Simulation summary

## TlGaGe₂Te₂ (space group R3m, no. 160)
PET-MAD-S 1.6+D3(BJ) (machine-learned potential) results
bulk modulus: 31 GPa

## GaAlNAs (space group R3m), neutral Al-on-Ga antisite, 28-atom cell, from the pure elements
PBE+D3 results
remark: doubtful: it includes the strain energy of another functional's geometry
formation energy: -0.7 eV

## Hf₃ZrS₅Se₃ (space group Pm, no. 6), 2D sheet, 1-layer slab
HSE06@PBE results
ionization potential: 6.4 eV

## CdZnTe2 (space group P3m1), In substituting for Cd (site 2 of 3), 16.7% In
HSEsol results
remark: doubtful: the moment doesn't fit the electron count, so bands are partly filled on this k-mesh
calculated widest gap near the Fermi level: 0.438 eV
calculated gap between filled and empty levels: 0.000 eV
net spin moment of the cell: 0.556 μB
largest spin moment on one atom: 0.143 μB

## RuAl₂ intermetallic (space group P3̄m1, no. 164), (101̄0) surface plane, slab thickness = 9.9 Å
PBEsol results
density of states within about 0.2 eV of the Fermi level: 0.609 states/eV per atom

## calcium manganese germanide CaMn₂Ge₂ (space group I4/mmm, no. 139), (100) surface plane, slab thickness = 7.9 Å
PBE results
net magnetic moment: 0.9 μB per atom

## InSbSe₃ (space group R3m, no. 160), 2D sheet, 2-layer
r²SCAN+D3(BJ) results
cleavage energy: 0.3 J/m²

## InS (space group P63/mmc), sheet, 1 layer
rev-vdW-DF2 results
ionization potential: 6.6 eV

## cadmium zinc selenide CdZnSe₂ (space group R3m, no. 160), (112̄0) surface plane, slab thickness = 4.2 Å
revPBE+D3(BJ) results
ionization potential: 5.7 eV

## LaNdH6 (space group R-3m), Y substituting for Nd, 1 in 4
PBE results
remark: doubtful
density of states within about 0.4 eV of the Fermi level: 0.232 states/eV per atom
spin polarisation near the Fermi level: 88.77 %

## magnesium chromite (space group I4₁/amd, no. 141)
PBEsol results
largest spin moment on one atom: 2.298 μB
measured: ordered moment = 2.08 μB (for Cr, neutron diffraction)

## Si3CGe2 (space group Cm)
r²SCAN results
density of states within about 0.4 eV of the Fermi level: 0.083 states/eV per atom

## In2AlAs3 (space group I-4m2), neutral Al interstitial, 30-atom cell
optB88-vdW results
remark: doubtful
net spin moment of the cell: 0.001 μB
largest spin moment on one atom: 0.000 μB

## GaBAl₂As₂Sb₂ (space group Cm, no. 8)
HSE06 results
calculated band gap: 0.9 eV

## aluminum arsenide, (110) surface plane, slab thickness = 8.1 Å
HSE06 results
ionization potential: 5.8 eV
measured: AlAs (F-43m): ionisation energy = 6 eV

## SrMg₂Bi₂ intermetallic (space group P3̄m1, no. 164), neutral native Mg interstitial (Mgᵢ), 30-atom supercell, elemental reference states
PBE+D3 results
remark: doubtful: it includes the strain energy of another functional's geometry
formation energy: 1.2 eV

## CoRu intermetallic (space group Cmcm, no. 63)
PBEsol results
density of states within about 0.2 eV of the Fermi level: 1.263 states/eV per atom
mean Fermi velocity: 2.572 10⁵ m/s

## rocksalt hafnium nitride (space group Fm3̄m, no. 225), (001) surface plane, slab thickness = 13.5 Å
PBE results
density of states within about 0.2 eV of the Fermi level: 0.283 states/eV per atom

## CsK3Se6 (space group Cm)
PET-MAD-S 1.6 (machine-learned potential) results
transverse speed of sound in a polycrystal: 1.587 km/s
elastic Debye temperature: 163.4 K

## Ru₂CSi (space group P2₁, no. 4), (100) surface plane, slab thickness = 4.4 Å
PBEsol results
density of states within about 0.2 eV of the Fermi level: 0.383 states/eV per atom

## hafnium titanium silicide HfTiSi₄ (space group P2/c, no. 13)
PBEsol results
shortest distance between two atoms: 2.512 Å

## SnGeO₄ (space group I4₁/a, no. 88), (001) surface plane, slab thickness = 10.9 Å
HSE06@PBE results
electron affinity: 6.6 eV

## SiGeO₄ (space group C222₁, no. 20)
PBEsol results
volume: 15 Å³ per atom

## Fe2Co3PtNi2 (space group R3m)
revPBE results
net magnetic moment: 1.5 μB per atom

## zirconium tin selenide ZrSn₂Se₆ (space group C2/m, no. 12), 2D sheet, 2-layer
rev-vdW-DF2 results
calculated band gap: 0.2 eV

## zirconium platinum silicide ZrPtSi (space group Pnma, no. 62), (010) surface plane, slab thickness = 7.8 Å
AM05 results
remark: doubtful: it includes the strain energy of another functional's geometry
surface energy: 2.6 J/m²

## titanium dioxide, film with its surfaces parallel to the (100) planes, thickness ~9 Å, S replacing the outermost O atoms
r²SCAN+rVV10 results
ionization potential: 6.6 eV

## thiospinel manganese thiochromite, neutral Mn antisite on the Cr site (Mn_Cr), 28-atom supercell, elemental reference states
SevenNet-0 (machine-learned potential) results
remark: not the ground state
formation energy: 0.5 eV

## CuAl2-type chromium diantimonide, (101) surface plane, slab thickness = 10.6 Å
PBEsol results
mean distance to the nearest neighbour: 2.706 Å
distance between the film's outermost nuclei: 9.113 Å
shortest distance between two atoms: 2.665 Å

## GeBiSb₃Te₇ (space group P3m1, no. 156), neutral vacancy on the Sb sublattice (V_Sb) (site 2 of 3), 36-atom supercell, elemental reference states
r²SCAN+rVV10 results
formation energy: 1.5 eV

## hafnium monosilicide (space group P6₃/mmc, no. 194)
MACE-MPA-0 (machine-learned potential) results
remark: doubtful: it relaxed to a cell whose proportions differ from the given one's by over 8%
formation energy: -0.5 eV per atom
measured: HfSi (Pnma): formation enthalpy = -34 kcal/mol (298 K, listed as formation energy)

## W2MoSi6 (space group C222), (001) surface, 13.3 Å film
PBE results
mean distance to the nearest neighbour: 2.513 Å
distance between the film's outermost nuclei: 11.19 Å
shortest distance between two atoms: 2.444 Å